DFT results

- rock-salt ZnO (Fm-3m), -1.5% uniaxial strain along [001]: LDA+U atomic volume 8.8 Å³/atom; vs expt.: unstrained ZnO (P63mc): volume 11.90 Å³/atom (293 K, diffraction)
- AsTe (Fm-3m), uniaxially strained by +0.5% along [001]: r2SCAN+D3(BJ) atomic volume 25.3 Å³/atom